AgPt4Eu [F-43m]
functional: HISS
remark: not the ground state
volume: 18.2 A^3/atom

K2MgSiTeSe3 [Cm]
functional: PBEsol+SOC
remark: doubtful: it includes the strain energy of another functional's geometry
formation enthalpy: -0.93 eV/atom

W3Hf2Ta3 [Immm]
functional: HISS
volume: 18.1 A^3/atom

UAuGa [P63/mmc]
functional: r2SCAN meta-GGA
lowest q = 0 optical phonon frequency ν_opt (minus sign if imaginary): 77.36 1/cm

Mg2P2O7 [P2_1/c]
functional: r2SCAN meta-GGA
volume: 10.5 A^3/atom
observed: Mg2P2O7 (C2/m): volume 10.69 Å³/atom (diffraction)

orthorhombic AgCNS, -2% [001] uniaxial strain
functional: r2SCAN meta-GGA
longest C–X distance (X = first-shell neighbor): 1.172 angstrom
average lateral strain: 0.504 %

TaCu2LiSeS3 [Imm2]
functional: MACE-MPA-0 (machine-learned potential)
formation enthalpy: -0.78 eV/atom

BiAg8Ca2Sb [P-4m2]
functional: r2SCAN meta-GGA
a: 5.637 angstrom
c: 8.010 angstrom
density ρ: 8.310 g/cm3
mean NN distance: 2.967 angstrom
shortest Bi–X distance (X in the first shell): 3.308 angstrom
longest Bi–X distance (X = first-shell neighbor): 3.484 angstrom

GaAgAu4 [Cmmm], in the unit cell of Au4CuGa
functional: HSE12
remark: doubtful: it relaxed to a cell whose proportions differ from the given one's by over 8%
calculated energy band gap: 0.00 eV

Cr4Fe2AlGa [Pmmn]
functional: r2SCAN meta-GGA
N(E) within ~0.4 eV of E_F: 0.727 states/eV per atom

PtCuNb16 [Cmmm], (010) in-plane biaxial strain of +2.4%, no out-of-plane cell relaxation
functional: r2SCAN meta-GGA
N(E) within ~0.4 eV of E_F: 1.015 states/eV per atom
total energy per atom referenced to zero strain: 23.45 meV atom⁻¹
mean in-plane normal stress in the tension-positive convention: 8.332 GPa

Al3Ru4Ti [P4/mmm]
functional: HSE06 hybrid DFT
N(E) within ~0.2 eV of E_F: 0.515 states/eV per atom

SiTe [Cm]
functional: HSE06 hybrid DFT
calculated minimum direct band gap: 1.070 eV

orthorhombic perovskite MgGeO3
functional: DFT-LDA
calculated energy band gap: 3.20 eV
observed: MgGeO3 (Pbca): optical gap 5.68 eV (polycrystal, 295 K, diffuse reflectance)

In4B3P3As4 [R3m], at 4.5 GPa
functional: r2SCAN meta-GGA
a: 3.768 angstrom
c: 67.53 angstrom
density ρ: 5.306 g/cm3
mean NN distance: 2.215 angstrom
mean bond length between the B site and its 4 nearest neighbours: 2.191 angstrom

Ta2Mg4O9 [P-3]
functional: HSE06@PBE
calculated energy band gap: 2.39 eV